compound; symmetry; case; lab value; theory; remark; top optical phonon [cm⁻¹]
Sn3PbSi; R3m; using the Sn3GeSi cell parameters; -; SevenNet-l3i5 (machine-learned potential); without LO-TO splitting; 329
WNi2; Immm; -; -; PET-OMAD-S (machine-learned potential); without LO-TO splitting; 263
AlHf4N4; I4/m; -; -; PBEsol; without LO-TO splitting; 564
NiAs-type aluminium arsenide; -; -1% strain applied along the [0001] axis; unstrained AlAs (zinc blende, F-43m): highest zone-centre phonon 363 cm⁻¹ (Raman); r2SCAN; without LO-TO splitting; 422
BiAsSe; C2/m; at 2 GPa; -; LDA; without LO-TO splitting; 207
LaCu2Ag3; P6/mmm; -; -; SevenNet-l3i5 (machine-learned potential); without LO-TO splitting; 199
GaCl2I; C2/m; at 4.5 GPa; -; LDA; without LO-TO splitting; 427
ordered AlAs0.2Sb0.8; R3m; biaxially strained by -0.8% in the (0001) plane; -; r2SCAN; without LO-TO splitting; 364
L12 TiRh3; -; -1.5% strain applied along the [111] axis; -; HSE03; without LO-TO splitting; 244
ordered CaGa0.5Al0.5; R3m; using the Ba2GaAl cell parameters; -; r2SCAN+D3(BJ); "doubtful: differences from other cells or methods may come from unequal k-meshes, smearings or other settings; without LO-TO splitting"; 301
HfTi5Mo2Ga4; C2/m; biaxially strained by +1.6% in the (001) plane; -; r2SCAN; without LO-TO splitting; 293
CaAg4Sb2; R-3m; -; -; PET-OMAD-S (machine-learned potential); without LO-TO splitting; 170
Ba2V2Se2OF2; I4/mmm; -1.5% uniaxial strain along [100]; -; PBEsol; "not the ground state; doubtful; without LO-TO splitting"; 506
In4AlAs4Sb; R3m; +2.25% shear strain between [1-100] and [11-20]; -; PET-MAD-S 1.6+D3(BJ) (machine-learned potential); without LO-TO splitting; 360
silver tetracyanoborate; P-43m; -3% strain applied along the [001] axis; -; PBEsol; without LO-TO splitting; 2270
CNH6F; R3m; -; -; PET-OMAD-S+D3(BJ) (machine-learned potential); without LO-TO splitting; 3035
PtNO2F6; Cmmm; at 2 GPa; -; rVV10; without LO-TO splitting; 2316
CSi2Ge3; Imm2; -; -; PBEsol; without LO-TO splitting; 644
VIrSb; F-43m; at 2.5 GPa; -; r2SCAN; without LO-TO splitting; 219
SrLi2SiTe4; I-42m; +1.6% biaxial strain in the (001) plane; -; MACE-MPA-0 (machine-learned potential); without LO-TO splitting; 315
ScCo3B2; P6/mmm; +3% uniaxial strain along [11-20]; -; HSE06; without LO-TO splitting; 658
TaPt; P4/nmm; +1.5% biaxial strain in the (100) plane; -; EAM (force field); without LO-TO splitting; 145
L12 Pt3Al; -; -0.75% strain applied along the [111] axis; -; PBEsol; without LO-TO splitting; 227
Ga2AlP2Sb; P3m1; at 6 GPa; -; PBEsol; without LO-TO splitting; 450